Simulation summary

compound  symmetry  case  method  remark  result  experimental value
ordered Mg0.4Cd0.6S  I-4m2  -  HSE06  -  theoretical least direct gap 2.92 eV  -
Cd3Pt(H2PO3)8·4H2O  P1  -  r2SCAN+rVV10  -  density 3.23 g/cm³; energy above competing phases 109 meV/atom; cohesive energy 4.12 eV/atom  -
orthorhombic zinc germanium nitride  Pna2_1  (110) facet  r2SCAN+rVV10  -  surface energy 2.04 J/m²  -
MnAs2O6  P-31m  -  r2SCAN+U  -  volume 10.5 Å³ per atom  -
Sb2AsSe2  C2/m  -  r2SCAN  -  density 5.71 g/cm³; energy above competing phases 0 meV/atom; cohesive energy 2.79 eV/atom  -
Sn2InAgBa  I4mm  -  r2SCAN+rVV10  -  density 7.04 g/cm³; energy above competing phases 6 meV/atom; cohesive energy 3.48 eV/atom; states at Fermi level 0.36 per eV per atom  -
SbB3O6  C2  -  HSE06  -  theoretical band gap 5.41 eV  -
Nb3Mo7  C2/m  (201) surface  r2SCAN+rVV10  -  surface energy 3.44 J/m²  -
Ti3CrCo2  Cmmm  -  r2SCAN  -  net moment 0.36 μB per atom  -
tetragonal neodymium vanadate  -  -  r2SCAN+rVV10  -  shear modulus 42 GPa; Young's modulus 115 GPa  -
theta-tantalum mononitride  P-6m2  (10-10) facet  r2SCAN  -  surface energy 3.08 J/m²  -
W17Zn18CuN36  P3m1  -  r2SCAN  the magnetic order is undecided  largest atomic moment 0.17 μB; magnetisation 0.02 T; lead of parallel spins over the best other order 1 meV per magnetic atom  -
PdGeTe4  P2/m  -  r2SCAN+rVV10  -  shear modulus 28 GPa; Young's modulus 73 GPa  -
Pd2Sr2Sb  C2/c  (11-1) facet  r2SCAN+rVV10  -  surface energy 0.95 J/m²  -
W2Y5O12  C2/m  -  r2SCAN  the magnetic order is undecided  largest atomic moment 0.16 μB; magnetisation 0.00 T; lead of parallel spins over the best other order 0.0 meV per magnetic atom  -
AuCu7  Fm-3m  -  r2SCAN  -  bulk modulus 161 GPa  -
MgCd2ZnTe4  I-4  -  HSE06+D3  -  volume 31.5 Å³ per atom  -
wurtzite zinc(II) oxide  -  -  r2SCAN  -  energy of formation -1.64 eV per atom  formation enthalpy -348.28 kJ/mol, or -1.8048 eV/atom (298.15 K)
SnVRh2  I4/mmm  -  r2SCAN  -  largest atomic moment 1.80 μB; magnetisation 0.00 T; size of the spin polarisation at Fermi level 0.00 %; lead of parallel spins over the best other order -7 meV per magnetic atom  -
inverse spinel magnesium indium sulfide  Imma  -  LDA  -  density 4.25 g/cm³; energy above competing phases -5 meV/atom  MgIn2S4 (spinel, Fd-3m): density 4.132 g/cm³ (X-ray density)
NiCa2N2  I4/mmm  -  r2SCAN  -  volume 15.3 Å³ per atom  volume 15.56 Å³/atom (297 K, diffraction)
FeAsSe  P21/c  -  r2SCAN+rVV10  -  energy of formation -0.24 eV per atom  -
ZnCd2Te3  Cc  -  r2SCAN  -  electronic permittivity by r2SCAN 7.68  -
Ir5Mg2SiB2  P4/mbm  -  r2SCAN  -  bulk modulus 259 GPa  -